First-principles data

SOGGA11 gives In₂CoNi₂ in P3̄m1, #164 an electronic DOS in a window of about ±0.4 eV centered on the Fermi energy of 1.170 states/eV per atom, a spin polarization near the Fermi level of -51.42 % and a largest atomic spin magnetic moment of 1.631 Bohr magnetons.
DFT (r2SCAN) gives antimony on the magnesium site (SbMg) in Cd₃Mg₂STe₄ in Cm, #8 (1 in 6) a substitution energy E_sub of 3.58 eV.
DFT (r2SCAN) gives Ca₆Sr₂SiGe₃ in Pm, #6 a directionally averaged hole effective mass (harmonic mean) of 0.434 m_0 and a ΔE_mix vs. Pmc21 SrCa₃Ge₂ and Pmc21 SrCa₃Si₂ of 0.220 meV/atom.
DFT (PBEsol) predicts that a (100)-oriented surface of InBa₂O₃F in P4/nmm, #129 (8.3 Å film) has a calculated band gap E_g of 1.64 eV. Measurements on bulk InBa2O3F (P4/nmm) find a band gap of 4.28 eV (powder, diffuse reflectance).
HSEsol predicts that germanium on the silicon site (GeSi) (site 3 of 3) in MoTi₃Si₄ in Cmc2₁, #36 (12.5% Ge) has an electronic DOS in a window of about ±0.4 eV centered on the Fermi energy of 0.434 states/eV per atom.
DFT (PBEsol) predicts that the (100) surface of La2Fe2O3S2 in I4/mmm (3.9 Å film) has a surface energy of 0.77 J/m2.
hybrid DFT (HSE06) predicts that gallium on the tin site (GaSn) in Sn₂Zn₃Au₂ in P6₃/mmc, #194 (1 in 12) has a substitution energy E_sub of -0.22 eV.
DFT (PBEsol) gives Lu2PdPtSi2 in Pc (remark: doubtful: it relaxed to a cell whose proportions differ from the given one's by over 8%) an electronic DOS in a window of about ±0.4 eV centered on the Fermi energy of 0.573 states/eV per atom and a ΔE_mix vs. I41md LuPtSi and I41md LuPdSi of -0.747 meV/atom.
DFT (r2SCAN) predicts that Al₂Cu₃Co₅ in Pm, #6 has an electronic DOS in a window of about ±0.4 eV centered on the Fermi energy of 0.596 states/eV per atom, a spin polarization near the Fermi level of -48.29 % and a largest atomic spin magnetic moment of 2.008 Bohr magnetons.
DFT (r2SCAN) predicts that a (101̄0)-oriented surface of MnFrBr₃ in P6₃/mmc, #194 (6.6 Å film) (remark: not the ground state) has a surface energy of 0.11 J/m2.
BEEF-vdW predicts that a (001)-oriented surface of RuCs₄O₄ in I4/m, #87 (8.8 Å film) (remark: not the ground state) has a magnetization M of 0.22 μB/atom.
DFT-LDA predicts that copper on the nickel site (CuNi) (site 1 of 4) in Ni₉PtCo₂ in P4/mmm, #123 (5.56% Cu) has an electronic DOS in a window of about ±0.4 eV centered on the Fermi energy of 1.447 states/eV per atom, a spin polarization near the Fermi level of -55.81 %, a total magnetization of the cell of 17.08 Bohr magnetons and a largest atomic spin magnetic moment of 1.696 Bohr magnetons.
DFT (r2SCAN) predicts that scandium on the vanadium site (Sc_V) in VO₂(R) (1 in 8) has an a-axis length of 4.548 angstrom, a lattice parameter c of 2.891 angstrom, a ⟨d⟩ from the doped site to its 6 NNs of 2.074 angstrom and a volumetric strain based on volume per atom of 2.554 %.
DFT (PBEsol) predicts that a neutral vacant yttrium site (VY) in Cu₆YGe₂ in P4/mmm, #123 (36-atom cell, from the pure elements) has a formation energy of 4.09 eV.
DFT (r2SCAN) predicts that a (101̄0)-oriented surface of Al₃NiSc₃Si₂ in P6̄2m, #189 (22.7 Å film) has an electronic DOS in a window of about ±0.2 eV centered on the Fermi energy of 0.388 states/eV per atom.
r²SCAN+D3(BJ) gives a (010)-oriented surface of Ag₂RbCl₃ in Immm, #71 (8.2 Å film) an EA of 3.14 eV.